## MgZrTiO5 (magnesium zirconium titanium oxide) (Amm2, No. 38), +3% shear, axes [100] and [010]
LDA results
remark: doubtful
mean electron mass: 2.85 electron masses

## Hf3Zr3Al6C10 (hafnium zirconium aluminum carbide) (P3m1, No. 156), +4.5% (11-20) biaxial strain
r²SCAN results
strain normal to the (11-20) plane: -1.796 %

## ZrW2TiSi4 (Pm)
PBEsol results
volume: 14.8 Å³ per atom

## β-Ge3N4 (P6_3/m, No. 176), +2% (0001) biaxial strain
PBE results
lowest optical phonon at the zone centre (negative if imaginary): 106.0 cm⁻¹
mean electronic relative permittivity: 5.465
long-wavelength refractive index (mean over directions): 2.338
measured: unstrained Ge3N4 (Fd-3m): refractive index = 2.4 (Brillouin scattering combined with laser ultrasonics)

## RuCo3Si8 (ruthenium cobalt silicide) (R-3m, No. 166)
PET-OMat-S (machine-learned potential) results
elastic constant C44: 68.67 GPa
Poisson's ratio (Hill average): 0.331
longitudinal speed of sound in a polycrystal: 6.792 km/s
transverse speed of sound in a polycrystal: 3.412 km/s
elastic Debye temperature: 479.3 K

## GeSiO4 (P21/c), +1% uniaxial strain along [100]
PET-OMAD-S (machine-learned potential) results
volume: 8.7 Å³ per atom

## MnP-type NiSi (Pnma), +0.8% biaxial strain in the (001) plane
PBEsol results
longest distance from Si to its first shell of neighbours: 2.681 Å
strain normal to the (001) plane: -0.819 %

## thortveitite-type In2Ge2O7 (C2/m, No. 12), at a pressure of 6 GPa
rSCAN results
remark: doubtful
hole mass (harmonic mean over directions): 1.793 m_e

## cubic PbTiO3 (Pm-3m, No. 221), at a pressure of 4 GPa
r²SCAN results
calculated smallest direct gap: 1.939 eV

## CoNiCu2 intermetallic (P3m1, No. 156)
PBEsol results
net moment: 0.46 μB per atom

## CdZnSSe (Pmc2_1, No. 26), ε_[010] = -1.2%, uniaxial
PBE0@PBE results
calculated smallest direct gap: 2.790 eV
measured: Cd0.5Zn0.5S0.5Se0.5 (wurtzite, P63mc): band gap = 2.43 eV (film, 300 K, optical transmission)

## WMo (Cmmm), +1.6% uniaxial strain along [001]
PBEsol results
density of states within about 0.2 eV of the Fermi level: 0.555 states/eV per atom
mean Fermi velocity: 7.596 10⁵ m/s

## PdCr2RuP4 (P-3m1)
MACE-MPA-0 (machine-learned potential) results
elastic constant C44: 96.32 GPa

## HgTiO2Cl2 (Pmm2, No. 25)
vdW-DF-cx results
energy of formation: -1.83 eV per atom

## Li4CoF7 (lithium cobalt fluoride) (F-43m, No. 216)
PET-OMat-S (machine-learned potential) results
lowest optical phonon at the zone centre (negative if imaginary): 73.59 cm⁻¹

## beta-V2N
PBEsol results
density of states within about 0.2 eV of the Fermi level: 0.538 states/eV per atom